First-principles data

With PBE, we obtain for ordered IrSe₁.₅Te₀.₅ (space group P3m1) (remark: doubtful: it includes the strain energy of another functional's geometry) a formation energy of 0.1 eV/atom.

With PBEsol, we obtain for MoAs (space group I41md) (+0.5% biaxial strain in the (001) plane) a V/N of 16 Å³/atom.

With PBE, we obtain for CoAg (space group R-3m) (at 3 GPa) a total density of states (TDOS) at E_F of 0.968 states/eV per atom, a mean magnitude of the group velocity on the Fermi surface of 3.622 10⁵ m/s, a spin polarization near E_F of -71.36 % and a largest single-site spin moment (m_max) of 1.801 μB.

With PBEsol, we obtain for Ga2AlN3 (space group P63mc) a density of 5.209 g/cm3, an average nearest-neighbor distance of 1.919 Å, a length of lattice vector a of 3.159 Å, a c of 15.38 Å and a Ga-site bond length averaged over the 4 nearest neighbours of 1.942 Å.

Calculations on face-centered cubic Pt with MACE-MPA-0 (machine-learned potential) yield a maximum zone-centre vibrational frequency of the computational cell of 179.1 cm⁻¹.

Calculations on ordered Tl₃Si₀.₅Ge₀.₅F₇ (space group Cmmm) with PBEsol (remark: doubtful) yield a direction-averaged hole mass m_h (harmonic mean) of 1.173 mₑ.

Calculations on SnZrO₃ (space group R3m) ((0001) in-plane biaxial strain of -1%) with PBEsol yield a length of lattice vector a of 5.826 Å, a c of 7.318 Å, a density of 5.974 g/cm3, an average nearest-neighbor distance of 2.058 Å, a shortest center-to-vertex distance in the O coordination polyhedron of 2.015 Å and a longest O bond length in the first coordination shell of 2.229 Å.

With PBE, we obtain for Ti₂TaRu₃ (space group P4/mmm) a length of lattice vector a of 3.104 Å, a c of 9.372 Å, a density of 10.67 g/cm3 and an average nearest-neighbor distance of 2.684 Å.

In experiments on unstrained AuAl2 (Fm-3m), the volume is 18.00 Å³/atom (diffraction). Calculations on purple plague (AuAl2) (space group Fm-3m) (+1% uniaxial strain along [111]) with LAK yield a V/N of 18 Å³/atom.

Calculations on Zr2SnO3 (space group P-6m2) with PBEsol yield a density of 6.930 g/cm3, an average nearest-neighbor distance of 2.311 Å, a length of lattice vector a of 3.113 Å, a c of 9.972 Å and a Sn-site bond length averaged over the 12 nearest neighbours of 3.019 Å.

With AM05, we obtain for tetragonal LaOCl (space group P4/nmm) ((001) in-plane biaxial strain of +1.5%) a strain energy per atom of 3.421 meV/atom and a direction-averaged in-plane stress σ_ip (positive for tension) of 1.858 GPa.

Calculations on AuCd (space group Pm-3m) (on the lattice of AuZn) with r2SCAN (remark: without LO-TO splitting) yield a highest-frequency Γ mode without LO–TO splitting of 186 cm⁻¹.

With PBE, we obtain for Mg2ZnO3 (space group P-3m1) (-0.8% uniaxial strain along [1-100]) a direction-averaged hole mass m_h (harmonic mean) of 1.140 mₑ, a strain energy per atom of 0.545 meV/atom and an applied uniaxial stress (σ > 0 for tension) of -2.023 GPa.

With r2SCAN, we obtain for AlSn (space group P3m1) a density of 5.415 g/cm3, an average nearest-neighbor distance of 2.901 Å, a length of lattice vector a of 3.211 Å, a c of 10.01 Å and an Al-site bond length averaged over the 12 nearest neighbours of 3.056 Å.

With PBE, we obtain for ordered RbCl₀.₅Br₀.₅ (space group P4/mmm) ((001) in-plane biaxial strain of +3%) a static relative permittivity of 14.

With PBE, we obtain for wurtzite BeTe ((0001) in-plane biaxial strain of -1.5%) an out-of-plane strain normal to (0001) of 0.481 %.